Simulation summary

Compound & Functional & Cell volume per atom [Å³/atom] & measured \\
\hline
zinc blende MgTe & HSE06 & 33.8 & MgTe (P63mc): volume 32.42 Å³/atom (diffraction) \\